Calculated properties

monoclinic ordered In0.8Al0.2Sb (space group Cm, #8) / PET-OMat-S (machine-learned potential) / Debye characteristic temperature from elastic data 194.8 K
PdSe (space group P42/m), +1.5% biaxial strain in the (001) plane / PBE (remark: doubtful) / density of states within about 0.4 eV of the Fermi energy 0.260 states/eV per atom
BaPbHf2O6 (space group Amm2) / MACE-MPA-0 (machine-learned potential) (remark: without LO-TO splitting) / highest optical phonon frequency at Γ 715 cm-1
MnPtNi2 (space group Pmm2) / PBEsol / magnetic moment 1.2 μB/atom
monoclinic LaYNb2O8 (space group C2, #5), ε_biax = +3% in the (010) plane / MACE-MPA-0 (machine-learned potential) / E_strained − E_unstrained 18.04 meV per atom / average in-plane stress (tensile positive) 6.678 GPa
ordered PbS0.5Se0.5, isolated sheet, isotropic in-plane strain of +0.5% / LDA (VWN) (remark: doubtful) / electron effective mass 0.13 mₑ
trigonal ordered WSe1.75Te0.25 (space group P3m1, #156), ε_biax = +3% in the (0001) plane / GFN1-xTB (tight binding) / atomic volume 20 Å³/atom
ordered AlTe0.5Se0.5, isolated sheet / PBEsol+D3(BJ) / average in-plane Young's modulus Y2D 64.65 N/m
monoclinic dicopper tin trisulfide, -2.4% [010] uniaxial strain, lateral dimensions fixed / MACE-MPA-0 (machine-learned potential) / E_strained − E_unstrained 3.786 meV per atom / tension-positive uniaxial stress -2.495 GPa
rhombohedral MgCuO2 (space group R-3m, #166) / HSE03 / largest on-site spin moment 0.659 μB
rhombohedral SrMgSe2 (space group R-3m, #166), ε_biax = -1.5% in the (0001) plane / HSE06@PBE / calculated band gap 3.2 eV
cubic ordered Mg0.75Zn0.25Se (space group P-43m, #215) / r2SCAN / incompressibility 53 GPa
rock-salt tin antimonide / PET-OMat-S (machine-learned potential) (remark: without LO-TO splitting) / highest optical phonon frequency at Γ 70 cm-1
monoclinic CoCuTe4 (space group P21/c, #14) / r2SCAN / density of states within about 0.4 eV of the Fermi energy 0.354 states/eV per atom
tetragonal LaYGa2O6 (space group P4/mmm, #123), external pressure of 3 GPa / PBEsol (remark: doubtful) / hole conductivity effective mass (directional harmonic mean) 1.458 mₑ
Ta4VC5 (space group C2/m), at 9 GPa / PBE / density of states within about 0.2 eV of the Fermi energy 0.359 states/eV per atom
orthorhombic antimony selenide (Sb2Se3) (space group Pnma, #62), -0.5% strain applied along the [001] axis / PBE+D3(BJ) (remark: doubtful: the k-points may have missed a band edge, or a crossing of bands) / electron effective mass 0.18 mₑ [measured: unstrained Sb2Se3 (Pnma): electron mass = 2.2 m_e]
rhombohedral yttrium orthoaluminate (YAlO3) (space group R32, #155), ε_biax = -1% in the (0001) plane / PBEsol / E_strained − E_unstrained 2.601 meV per atom / average in-plane stress (tensile positive) -3.567 GPa
Mn4Ir3RhSi4 (space group Pm), -2.4% uniaxial strain along [010] / PET-OMat-S (machine-learned potential) / atomic volume 14 Å³/atom
rhombohedral ordered Ga0.4In0.2Al0.4N (space group R3m, #160), ε_biax = -2% in the (0001) plane / LDA / atomic volume 9 Å³/atom
trigonal selenium (Se) (space group P3121, #152), -1% strain applied along the [11-20] axis / LDA / calculated band gap 0.2 eV [measured: unstrained Se (gray, helical chains, P3121): band gap = 1.84 eV]
ZrSiC2 (space group R3m) / PET-MAD-S 1.6 (machine-learned potential) / minimum optical phonon frequency ω_min at the Γ point (imaginary modes negative) 155.7 cm-1
hexagonal PtAg (space group P63/mmc, #194), constrained to the CoAg lattice / LDA (remark: doubtful) / density of states within about 0.2 eV of the Fermi energy 0.334 states/eV per atom
ZnGeSi2O7 (space group C2) / MACE-MPA-0 (machine-learned potential) / formation energy from the elements -2.3 eV/atom
SnGe2SiO8 (space group Cmmm) / PBEsol / formation energy from the elements -2.0 eV/atom
B2 ZrRu / PBE / atomic volume 17 Å³/atom [measured: volume = 17.21 Å³/atom (diffraction)]
tetragonal AgIn3 (space group I4/mmm, #139) / optB88-vdW (remark: doubtful: it includes the strain energy of another functional's geometry) / formation energy from the elements 0.1 eV/atom
orthorhombic nickel germanide, +0.8% strain applied along the [100] axis / PBEsol / longest Ge–neighbour distance in the first coordination sphere 2.486 Å / average transverse strain -0.289 %
trigonal ordered Ti0.5Zr0.5S2 (space group P3m1, #156), -0.75% strain applied along the [11-20] axis / PBE+D3(BJ) (remark: without LO-TO splitting) / highest optical phonon frequency at Γ 367 cm-1
trigonal BaPb2S3 (space group P-3m1, #164) / RPBE / electron effective mass 0.24 mₑ
Pb2CGe (space group R3m) / PBE / crystal density 7.920 g/cm3 / average distance from each atom to its closest neighbor 2.451 Å / lattice parameter a 4.122 Å / lattice parameter c 21.33 Å / mean radius of the first coordination shell around the lead site 2.431 Å
orthorhombic zinc metagermanate (ZnGeO3) (space group Ibam, #72) / PBE / formation energy from the elements -1.5 eV/atom